First-principles data

Within PBEsol, Al (Fm-3m) is found to have a V/N of 16 A^3/atom. As measured, it has a volume of 16.60 Å³/atom (diffraction). Al-doped monoclinic Hf0.5Zr0.5O2 (P21/c) with Al on 12.5% of cation sites and charge-compensating vacancies on 3.12% of O sites (film constrained in plane to the (001) net of the polar phase, biaxially strained by 0%, own lowest-energy orientation, alloy modeled by one Hf14Zr14Al4O62 SQS) was studied in r2SCAN+rVV10, where its effective coordination number of Al equals 5.4, its mean bond distance of Al to its bonded neighbours equals 1.918 Å, its effective coordination number of Hf equals 6.4, its mean bond distance of Hf to its bonded neighbours equals 2.111 Å, its effective coordination number of Zr equals 6.5 and its mean bond distance of Zr to its bonded neighbours equals 2.129 Å. the gas-phase dissociative ionization e⁻ + SnCl3(OMe) → SnCl2(OMe)⁺ + Cl + 2 e⁻ was studied in B2GP-PLYP-D3(BJ)//ωB97X-D3(BJ) (remark: not checked against measurements), where its thermochemical reaction threshold ΔE(0 K) equals 11.82 eV. Within optB86b-vdW on r2SCAN geometries, the Pt_i defect in Hf1 N1 (Fm-3m) (remark: not checked against measurements; it pushes an atom of N off its site) is found to have an E_sol(Pt) vs. bulk Pt of 8.75 eV. an isolated system of one neutral potassium atom and one neutral lanthanum atom (zero of energy at infinitely separated atoms, lowest electronic state obtained) was studied in scalar-relativistic r2SCAN (remark: not checked against measurements), where its E_int at R = 0.6 Å equals 1019.7 eV, its E_int at R = 0.7 Å equals 610.6 eV, its E_int at R = 0.8 Å equals 391.4 eV and its E_int at R = 0.9 Å equals 263.0 eV. Within scalar-relativistic ωB97M-V, an isolated system of one neutral carbon atom and one neutral argon atom (lowest unrestricted SCF solution located) (remark: unlike r2SCAN's) is found to have a twice the total spin projection (2S_z) at 0.1 Å of 2. Within ωB97X-D3(BJ), gaseous WF5(NHMe)⁺ (doublet, cation of: pentafluoro(methylamido)tungsten) (remark: the ion is at best metastable) is found to have a W Hirshfeld charge of 1.08 e, a least positive Hirshfeld partial charge among the fluorine atoms of -0.11 e, a max. Hirshfeld charge on one F atom of -0.08 e, a Hirshfeld charge on the methylamido ligand of 0.44 e, a spin population (Hirshfeld) of the tungsten atom of 0.02 and a lowest Hirshfeld atomic spin density among the F atoms of -0.01. Within r2SCAN+rVV10, the reaction [C4H9S]* + MoCl5 → Cl* + [C4H9S]MoCl4 at a full inhibitor layer of butanethiol (bound by BuSH + OH* → C4H9S* + H2O; 2.7 per nm²) on amorphous TiO2 surface bearing 4.1 OH groups per nm² (1.46 nm² supercell) (remark: not checked against measurements; one patch of a glass that a learned potential made; the separated products may be too high) is found to have a ΔEr for non-interacting reactants going to non-interacting products of -0.58 eV. The N_i defect in Ga1 In1 O4 Zn1 (P2/m) (cation-ordered cell, M = 2 μB at charge +1, M = 1 μB at charge 0, metastable structure in charge state +1) was studied in HSE06 (remark: one charge is never the lowest (negative U); such energies were too low in their lab check), where its E_opt (vertical), electron photoionization to the conduction band from charge 0 equals 2.44 eV and its vertical photoluminescence energy for hole capture at charge 0 equals 0.58 eV. A surface Ru atom (bonded to 6 Al and 4 Ru, and to Cl of the adsorbate; 0.2 Å above the adsorbate-free surface's top heavy atom; one of 4 alike) beside intact adsorbed MoCl5 on clean (110)-oriented RuAl surface (areal coverage of 1.00 per square nanometer) was studied in r2SCAN ΔSCF on r2SCAN+rVV10 geometries (remark: its lab check passed, but had no case like this; its calibration, in a metal, may not carry over; at best metastable, as a reacted form is lower), where its BE(Ru 3d5/2) relative to the Fermi edge with single-line experimental calibration equals 278.97 eV. Within HSE06 on r2SCAN geometries, an O atom (bonded to 2 In and 2 Zn; 3.01 Å from the defect) at an O vacancy (charge +2; the missing O was bonded to 2 In and 2 Zn; nearest metals Zn at 1.7 Å, In at 2.6 Å, Ga at 3.0 Å, Zn at 3.1 Å and Zn at 3.2 Å) in amorphous In-Ga-Zn oxide (In:Ga:Zn = 1:1:2) (remark: such values missed their lab check; a learned potential made the glass; includes a lasting rearrangement of the glass) is found to have a nuclear quadrupole coupling constant C_Q of ¹⁷O of -1.87 MHz. The etch step (*Ge)(*GeH)2GeH + H2O(g) + H2O(g) → (*Ge)(*GeH)2Ge(OH) + H2(g) + H2O(g) (H2O replacing H, with a second H2O as the proton's relay) on Ge(110):H (1 H per top Ge) (1.36 nm² surface cell) was studied in r2SCAN+rVV10, where its lower bound on the magnitude of the TS imaginary frequency equals 1268 cm-1.